Calculated properties

## cubic AlP, +1.2% uniaxial strain along [110]
LDA results
average volume per atom: 20.2 A^3/atom

## PbCaTi2O6 (R3m), -2% biaxial strain in the (0001) plane
PBEsol results
average volume per atom: 11.6 A^3/atom

## Bi5SbSe6 (P3m1)
PET-OMat-S+D3(BJ) (machine-learned potential) results
average volume per atom: 28.8 A^3/atom

## CuPt-ordered InAs0.5Sb0.5 (R3m), -0.5% biaxial strain in the (10-10) plane
CHGNet 0.3.0 (machine-learned potential) results
average volume per atom: 32.7 A^3/atom

## mercury antimonide (HgSb3) (Pm-3m)
LDA results
average volume per atom: 25.4 A^3/atom

## Pt-Ni compound PtNi (P-6m2)
PET-OMat-S (machine-learned potential) results
average volume per atom: 13.5 A^3/atom

## quartz (SiO2) (P3_221)
PET-OMat-S+D3(BJ) (machine-learned potential) results
average volume per atom: 12.6 A^3/atom
experiment: volume = 12.58 Å³/atom (298 K, diffraction)

## beryllium cadmium zinc telluride (BeCd4Zn3Te8) (Pm)
LDA results
average volume per atom: 29.0 A^3/atom

## titanium sulfide (TiS) (P-6m2)
GFN1-xTB (tight binding) results
average volume per atom: 15.7 A^3/atom
experiment: TiS (R-3m): volume = 14.86 Å³/atom (diffraction)

## brookite TiO2 (Pbca), -1.5% uniaxial strain along [010]
Buckingham (force field) results
average volume per atom: 10.5 A^3/atom
experiment: unstrained TiO2 (Pbca): volume = 10.72 Å³/atom (diffraction)

## ordered Cd0.5Hg0.5S (P3m1)
PBE results
average volume per atom: 26.6 A^3/atom

## Ti2NbTa2C5 (R3m), -0.75% uniaxial strain along [0001]
r2SCAN results
average volume per atom: 10.8 A^3/atom